First-principles data

tetragonal ScTiAg4 in P4/mmm, at the lattice parameters of ScTiCu4
functional: SOGGA
net spin moment: 0.1 μB/atom

tetragonal Hf4TaC5 in I4/m
functional: PET-OMat-S (machine-learned potential)
bulk modulus: 247 GPa

BaSrCa2P2O in I4mm
functional: PBEsol+D3
calculated Eg^dir: 0.683 eV

tetragonal magnesium hexafluorozirconate in P4/mmm, (001)-plane biaxial strain: +2.4%, cell clamped out of plane
functional: HSE06
mean nearest-neighbour distance: 2.018 Å
min. Mg–1NN distance: 2.082 Å
maximum first-shell Mg–neighbour separation r_max: 2.152 Å

orthorhombic HfTi2Pt in Ama2
functional: MACE-MPA-0 (machine-learned potential)
volume: 17 Å³ per atom

monoclinic Ga4Al2P3As3 in Pm, +3.6% axial strain in the [100] direction
functional: r2SCAN
calculated Eg^dir: 1.455 eV

tetragonal AuCu2Li in I-4m2
functional: HSE06
volume: 14 Å³ per atom

tetragonal Ac2HfN2Se2 in I4/mmm, at the lattice parameters of Ac2HfN2S2
functional: mBEEF
threshold energy for strong absorption (10 per micrometer): 2.916 eV
reflectivity R(λ = 589 nm): 25.07 %
refractive index at a wavelength of 589 nm: 2.992
k (589 nm): 0.193
refractive index at a wavelength of 193 nm: 2.709
k (193 nm): 1.909

dhcp palladium in P63/mmc
functional: r2SCAN
lattice constant a: 2.758 Å
c-axis length: 9.113 Å
ρ: 11.78 g/cm^3
mean nearest-neighbour distance: 2.758 Å
shortest interatomic distance involving Pd: 2.758 Å
measured: Pd (Fm-3m): density 12.02 g/cm³ (at STP)

chalcopyrite CuAlSe2 in I-42d, +0.5% uniaxial strain along [001]
functional: HSE06
conduction-band effective mass: 0.16 m_0

Cs2Cu2Cd2Se3S in Cm, +1.5% uniaxial strain along [100]
functional: SevenNet-l3i5 (machine-learned potential)
volume: 31 Å³ per atom

tetragonal MgLi2SnS4 in I-42m
functional: PBEsol
volume: 22 Å³ per atom

hexagonal VMoP2 in P-6m2
functional: HSE06
calculated band gap: 0.0 eV

Nb2MnFeIr2Al2 in P-4m2, -0.75% biaxial strain in the (001) plane
functional: HSE06
calculated band gap: 0.0 eV

Pb4MgSe2Te3 in I4mm
functional: r2SCAN
ΔEf: -0.6 eV per atom

orthorhombic gallium nitride in Fmm2
functional: LDA
remark: doubtful: it relaxed to a cell whose proportions differ from the given one's by over 8%
volume: 13 Å³ per atom
measured: GaN (P63mc): volume 11.52 Å³/atom (diffraction)